HSE06 hybrid DFT run on GaAl3N4 [Pmn21] finished: calculated band gap Eg = 4.97 eV; vs measured: Al0.75Ga0.25N (alloy, wurtzite, P63mc): band gap 5.25 eV (film, 300 K, deep-UV photoluminescence)